(11-20)-oriented rhombohedral germanium monotelluride surface, 4.2 Å thick film
functional: PBEsol
average nearest-neighbor distance: 2.761 angstrom
slab thickness between the outermost nuclei: 2.224 angstrom
minimum distance between any two atoms: 2.761 angstrom

C15 ZrZn2 (Fd-3m), neutral boron interstitial, zirconium-rich, 24 atoms/cell
functional: PET-MAD-S 1.6 (machine-learned potential)
formation energy E_f: 1.27 eV

CuSnAs2 (I-42d), (110) surface, 4.1 Å film
functional: RPBE
density of states within about 0.2 eV of the Fermi energy: 0.732 states/eV per atom

MgCdSe2 (Pmn21), (010) surface, 8.5 Å film
functional: PET-OMat-S (machine-learned potential)
E_surf: 0.28 J/m²

monoclinic InSb3Te6 (Cm), neutral antimony-site vacancy (site 3 of 3), 30-atom simulation cell
functional: PBE+D3(BJ)
remark: doubtful
density of states within about 0.4 eV of the Fermi energy: 0.438 states/eV per atom

Heusler NbRu2Al
functional: SevenNet-l3i5 (machine-learned potential)
atomic volume: 15.0 Å³/atom
expt.: volume = 14.43 Å³/atom (diffraction)

Hf2TiSiO8 (I-4m2)
functional: r2SCAN
mixing enthalpy with respect to I41/amd HfSiO4 and I41/amd HfTiO4: 11.79 meV atom⁻¹

RuIr3O8 (Cmmm)
functional: r2SCAN
density of states within about 0.4 eV of the Fermi energy: 0.459 states/eV per atom

hexagonal LaPd2Ga3 (P6/mmm), neutral lanthanum-site vacancy, 36-atom simulation cell
functional: r2SCAN
density of states within about 0.4 eV of the Fermi energy: 0.434 states/eV per atom

HfZr2S6 (P-3m1), (0001) surface, 8.7 Å film
functional: PBEsol
E_surf: 0.76 J/m²

(11-20)-oriented rhombohedral BaSrNF surface (R3m), 5.8 Å thick film
functional: PBEsol
theoretical E_gap: 0.38 eV

6H-zinc(II) sulfide (P63mc), neutral native zinc interstitial, sulfur-rich, 36 atoms/cell
functional: optB88-vdW
remark: doubtful: it includes the strain energy of another functional's geometry
formation energy E_f: 5.50 eV